PET-OMat-S+D3(BJ) (machine-learned potential) run on YScInN3 [Imm2] finished: compression modulus = 173 GPa
PBE+D3(BJ) run on CdSnO2 [P4mm] finished: average volume per atom = 17.1 Å³ per atom
GGA-PBE run on orthorhombic VTiTa2O8 [Imm2] finished: electronic DOS in a window of about ±0.4 eV centered on the Fermi energy = 0.396 states/eV per atom, spin polarisation of the electronic states near the Fermi level = 75.08 %, maximum spin magnetic moment on a single atom = 2.033 μB
PET-MAD-S 1.6 (machine-learned potential) run on rhombohedral ordered ZnSn0.5Si0.5O3 [R3], -1.2% equibiaxial strain in (0001) finished: average volume per atom = 10.0 Å³ per atom
SevenNet-0 (machine-learned potential) run on monoclinic Cu2Mg5O7 [C2/m] finished: compression modulus = 164 GPa
GGA-PBE run on hexagonal ordered Si0.5Ge0.5 [P6_3/mmc] finished: ΔHf = 0.35 eV per atom
GGA-PBEsol run on novgorodovaite (CaCH2O3Cl), -1.5% equibiaxial strain in (001) finished: energy difference ΔE with respect to the unstrained lattice = 2.785 meV per atom, mean biaxial stress (tension positive) = -2.342 GPa
GGA-PBE run on rhombohedral SbNi2AlO6 [R3], +1% equibiaxial strain in (0001) finished: net magnetization = 0.00 Bohr magnetons per atom
GGA-PBE run on rhombohedral In7N5As2 [R3m] finished: average volume per atom = 19.8 Å³ per atom
TPSS run on rhombohedral IrSr3LiO6 [R-3c] finished: electronic DOS in a window of about ±0.4 eV centered on the Fermi energy = 0.355 states/eV per atom, spin polarisation of the electronic states near the Fermi level = -63.34 %, maximum spin magnetic moment on a single atom = 1.101 μB
GGA-PBE run on monoclinic Bi2AgRbO4 [C2] finished: calculated minimum direct band gap = 2.156 eV
HSE run on In3GaAs4 [R3m], -0.8% biaxial strain in the (0001) plane finished: calculated Eg = 0.37 eV [experiment: unstrained In3GaAs4 (alloy, F-43m): band gap = 0.57 eV (13 K, photoluminescence)]